Computed values

| Crystal | Symmetry | System | Method | Remark | Highest Γ-point phonon frequency [cm^-1] | experiment |
|---|---|---|---|---|---|---|
| IK10N3 | P-6m2 | - | PET-OMAD-S (machine-learned potential) | without LO-TO splitting | 266 | - |
| HfMo2Si2 | I4/mmm | - | PET-OMat-S (machine-learned potential) | without LO-TO splitting | 533 | - |
| Ag3Cl4Cu | P-43m | - | PET-OMat-S (machine-learned potential) | without LO-TO splitting | 218 | - |
| B2PSb | R3m | under 8 GPa | LDA | without LO-TO splitting | 827 | - |
| TiCoCuAg | P4mm | - | PET-OMat-S (machine-learned potential) | without LO-TO splitting | 250 | - |
| Mn3O6Te | R3 | - | PET-OMat-S (machine-learned potential) | without LO-TO splitting | 631 | - |
| CsI6KSn2 | P4/mmm | - | SevenNet-l3i5 (machine-learned potential) | without LO-TO splitting | 115 | - |
| CdHgSeTe | R3m | under 2 GPa | GGA-PBE | without LO-TO splitting | 160 | - |
| PdCoPt3Ni3 | Pmm2 | - | PET-OMat-S (machine-learned potential) | without LO-TO splitting | 239 | - |
| NiSi2 | Fm-3m | under uniaxial strain of +3% in the [001] direction | GFN1-xTB (tight binding) | without LO-TO splitting | 207 | - |
| InN | - | (0001) biaxial strain, ε = +1.5% | GGA-PBE | without LO-TO splitting | 531 | InN (F-43m): highest zone-centre phonon = 457 cm⁻¹ (film, Raman scattering) |
| Al4Sb3Bi | Cm | - | PET-OMat-S (machine-learned potential) | without LO-TO splitting | 313 | - |